Calculated properties

At the SevenNet-l3i5 (machine-learned potential) level, SnRe₃Ge₂ (space group P6/mmm) shows a G_VRH of 21.10 GPa, a Hill-averaged Young's modulus of 60.57 GPa, an elastic stiffness constant C11 of 212.9 GPa, an elastic stiffness constant C12 of 155.6 GPa, an elastic stiffness constant C13 of 112.5 GPa and an elastic stiffness constant C33 of 221.2 GPa.
At the DFT-LDA level, CaAu4ZnIn (space group I-4m2) shows a ΔH_f of -0.47 eV per atom.
At the PET-OMat-S (machine-learned potential) level, Ni2CuTi (space group I4/mmm) shows a cell volume per atom of 12.1 Å3/atom.
At the PET-OMAD-S (machine-learned potential) level, Pb₂Mg₂Se₃Te (space group Cm) shows a cell volume per atom of 25.6 Å3/atom.
According to PET-MAD-S 1.6 (machine-learned potential), In2AlGaSe6 (space group P1) has a ΔH_f of -0.77 eV per atom.
According to PET-OMAD-S (machine-learned potential), Cu4AlGaS6 (space group Cm) (+2.4% biaxial strain in the (001) plane, other dimensions held) has an E_strained − E_unstrained of 11.96 meV per atom and an average in-plane stress (tensile positive) of 4.228 GPa.
According to HSE03, NbSiAs (space group P4/nmm) has a density of states within about 0.2 eV of the Fermi energy of 0.206 states/eV per atom.
According to r2SCAN meta-GGA, cubic Laves phase Co₂Zr has a ΔH_f of -0.16 eV per atom. Measurements on it find a formation enthalpy of -107 kJ/mol, or -0.371 eV/atom (298 K, direct synthesis calorimetry).
At the DFT (PBEsol) level, rutile GeO₂ (space group P4₂/mnm) (+4.5% shear strain between [001] and [100]) shows a computed minimum vertical band gap of 1.562 eV. As measured, unstrained GeO2 (rutile, P42/mnm) has an optical gap of 5.35 eV (direct-allowed transition).
According to DFT (PBEsol), GeSbF₅ (space group C2/c) has a cell volume per atom of 18.5 Å3/atom.
According to MACE-MPA-0 (machine-learned potential), Mg₂Be₂STe₃ (space group P4̄m2) has a G_VRH of 12.79 GPa, a Hill-averaged Young's modulus of 35.26 GPa, an elastic stiffness constant C11 of 76.11 GPa, an elastic stiffness constant C12 of 19.95 GPa, an elastic stiffness constant C13 of 42.08 GPa and an elastic stiffness constant C33 of 85.85 GPa.
At the HSE06 hybrid DFT level, FeLiF₆ (space group R3̄) (on the lattice of LiOsF6) (remark: without LO-TO splitting) shows a maximum zone-center phonon frequency (no LO-TO splitting) of 683 cm-1.
According to r2SCAN meta-GGA, SnGe₇Si₄ (space group P1) (+1.6% biaxial strain in the (001) plane) has an a of 7.047 angstrom, a unit cell dimension b of 7.048 angstrom, a unit cell dimension c of 6.915 angstrom, a density of 4.390 g/cc, an avg. NN distance r_NN of 2.433 angstrom and a shortest Sn–X distance (X in the first shell) of 2.595 angstrom.
According to DFT (PBEsol), AlGa₃PAs₃ (space group Pmm2) (+1.5% uniaxial strain along [010], other dimensions held) (remark: doubtful) has a low-frequency dielectric constant of 14.3.
At the PET-MAD-S 1.6 (machine-learned potential) level, VNb₂HfC₄ (space group I4/mmm) (remark: without LO-TO splitting) shows a maximum zone-center phonon frequency (no LO-TO splitting) of 653 cm-1.
At the r2SCAN meta-GGA level, Pd₂Ta₅ (space group I4/mmm) (+0.8% biaxial strain in the (001) plane) shows a density of states within about 0.2 eV of the Fermi energy of 0.815 states/eV per atom, an E_strained − E_unstrained of 1.868 meV per atom and an average in-plane stress (tensile positive) of 2.040 GPa.
At the DFT (PBEsol) level, ZnMnSe₂ (space group R3̄m) (remark: not the ground state) shows a ΔH_f of -0.32 eV per atom.
At the LDA (VWN) level, CdPd (space group P4/mmm) shows a density of states within about 0.2 eV of the Fermi energy of 0.265 states/eV per atom, an avg. Fermi velocity v_F of 10.41 10⁵ m/s, a Drude plasma energy ħω_p averaged over directions of 6.962 eV, an ω_p (basal plane) of 6.111 eV, a bare c-axis plasma frequency ω_p,c of 8.410 eV and a direction-averaged ρλ of 11.78 10⁻¹⁶ Ω m².
According to HSE06+D3, Li₂TeIBr₅ (space group Cm) has a computed minimum vertical band gap of 2.830 eV.
At the PET-OMat-S (machine-learned potential) level, Sc₄CaSrO₈ (space group F4̄3m) (+2.25% biaxial strain in the (110) plane, other dimensions held) shows an E_strained − E_unstrained of 12.31 meV per atom and an average in-plane stress (tensile positive) of 6.025 GPa.
According to HSE06 hybrid DFT, Ta2GaC MAX phase (space group P63/mmc) (-1.2% biaxial strain in the (0001) plane) has a density of states within about 0.2 eV of the Fermi energy of 0.293 states/eV per atom, an E_strained − E_unstrained of 4.601 meV per atom and an average in-plane stress (tensile positive) of -4.486 GPa.
At the HSE06 hybrid DFT level, Al₂CaB₂O₇ (space group R32) shows a computed E_gap of 6.50 eV.
At the r2SCAN meta-GGA level, AlCu₂Ta (space group P4/mmm) shows a density of 9.909 g/cc, an avg. NN distance r_NN of 2.701 angstrom, an a of 3.847 angstrom, a unit cell dimension c of 3.793 angstrom and an average Ta-site bond length (12 nearest neighbors) of 2.708 angstrom.
At the RPA@r²SCAN level, InNiRhZr (space group F4̄3m) shows a ΔH_f of -0.60 eV per atom.